Simulation summary

| Compound | Symmetry | System | Method | Remark | Result | measured |
|---|---|---|---|---|---|---|
| In3Ga3WO12 | R3 | - | PET-OMat-S (machine-learned potential) | - | c11 165.1 GPa; c12 89.11 GPa; c13 118.1 GPa; c33 265.4 GPa; c44 46.39 GPa | - |
| Bi (bismuth) | #229 | - | LDA | - | near-Fermi-level density of states (DOS, window half-width ≈ 0.2 eV) 0.635 states/eV per atom; mean carrier speed at the Fermi energy 13.96 10⁵ m/s | - |
| PbSnSeTe | R3m | at 3 GPa | PBEsol | - | unit cell dimension a 4.305 Å; unit cell dimension c 21.04 Å; calculated density 7.856 g/cc; avg. NN distance r_NN 2.991 Å; minimum first-shell coordination distance d_min of Pb 3.018 Å; distance from Pb to its farthest first-shell neighbor 3.142 Å | - |
| Ag₃PS₄ (silver thiophosphate) | #31 | - | r2SCAN | - | unit cell dimension a 7.617 Å; unit cell dimension b 6.933 Å; unit cell dimension c 6.455 Å; calculated density 4.703 g/cc; avg. NN distance r_NN 2.228 Å; minimum first-shell coordination distance d_min of P 2.042 Å | a = 7.647, b = 6.858, c = 6.506 Å (diffraction, on the paper's own axes) |
| Th₂N₂Te | #139 | - | LDA | - | m_e* 0.47 m₀ | - |
| BiSbTe₃ | #160 | (0001)-plane biaxial strain: -1.5% | CHGNet 0.3.0+D3(BJ) (machine-learned potential) | - | volume 32.3 A^3/atom | - |
| Ni₂AuSn | #225 | - | r2SCAN | without LO-TO splitting | highest optical phonon frequency at Γ 195 cm⁻¹ | - |
| WMo3S3Se5 | P3m1 | -1.5% biaxial strain in the (0001) plane | GFN1-xTB (tight binding) | doubtful: it relaxed to a cell whose proportions differ from the given one's by over 8% | volume 18.3 A^3/atom | - |
| La₂TiBiO₆ | #123 | - | LDA | - | heat of formation -2.68 eV atom⁻¹ | - |
| WMoS4 | P-6m2 | -1.2% uniaxial strain along [11-20] | PET-OMAD-S+D3(BJ) (machine-learned potential) | - | volume 16.3 A^3/atom | - |
| SiSn | F-43m | -1% uniaxial strain along [111] | PBE | - | lowest zone-centre optic mode frequency (negative when imaginary) 335.2 cm⁻¹ | - |
| TaPF | #156 | - | PBE+D3(BJ) | - | unit cell dimension a 3.238 Å; unit cell dimension c 5.449 Å; calculated density 7.752 g/cc; avg. NN distance r_NN 2.328 Å; minimum first-shell coordination distance d_min of P 2.433 Å; distance from P to its farthest first-shell neighbor 2.433 Å | - |
| Mg₃H₄O₅ | #164 | - | MACE-MPA-0+D3(BJ) (machine-learned potential) | - | heat of formation -2.11 eV atom⁻¹ | - |
| Cs4I3Br | Im-3m | at 6 GPa | r2SCAN+D3(BJ) | - | theoretical bandgap 4.21 eV | - |
| Ta₃V₇Ge₆ | #189 | +4.5% biaxial strain in (101̄0), no Poisson relaxation | PBEsol | - | avg. NN distance r_NN 2.559 Å; minimum first-shell coordination distance d_min of Ta 2.614 Å; distance from Ta to its farthest first-shell neighbor 3.375 Å | - |
| ordered In₀.₅Ga₀.₂₅Al₀.₂₅N | #156 | (0001)-plane biaxial strain: -1.6% | PBEsol | - | m_e* 0.09 m₀ | - |
| SrWO3 | Pm-3m | - | PBEsol | - | Hill-averaged Poisson ratio 0.332; longitudinal wave speed c_L in a polycrystal 6.137 km/s; transverse acoustic velocity v_T in polycrystalline form 3.077 km/s; Debye temperature Θ_D from the average sound velocity 442.2 K | - |
| HfRhGe | #189 | (101̄0)-plane biaxial strain: -3% | PET-OMat-S (machine-learned potential) | - | volume 16.1 A^3/atom | - |
| ordered Na₀.₅Li₀.₅AuGe | #44 | - | PET-OMat-S (machine-learned potential) | - | G_VRH 20.07 GPa; Young's modulus (Voigt–Reuss–Hill average) 53.40 GPa; Hill-averaged Poisson ratio 0.330; longitudinal wave speed c_L in a polycrystal 3.143 km/s; transverse acoustic velocity v_T in polycrystalline form 1.582 km/s; Debye temperature Θ_D from the average sound velocity 195.7 K | - |
| Sc₂TaVO₈ | #82 | - | r2SCAN+rVV10 | - | m_e* 3.43 m₀ | - |
| CdI2-type titanium ditelluride | - | - | r2SCAN+rVV10 | - | near-Fermi-level density of states (DOS, window half-width ≈ 0.2 eV) 0.391 states/eV per atom; mean carrier speed at the Fermi energy 4.035 10⁵ m/s | - |
| zinc blende aluminum phosphide | #216 | +2.25% biaxial strain in (001), no Poisson relaxation | PET-OMAD-S (machine-learned potential) | - | strain energy 11.36 meV/atom; mean in-plane stress (negative in compression) 3.795 GPa | - |
| Al4AsSb3 | Cm | +0.75% biaxial strain in the (010) plane | PET-OMat-S (machine-learned potential) | - | strain energy 1.009 meV/atom; mean in-plane stress (negative in compression) 0.781 GPa | - |
| PbSi4 | R3m | - | WC | - | volume 23.7 A^3/atom | - |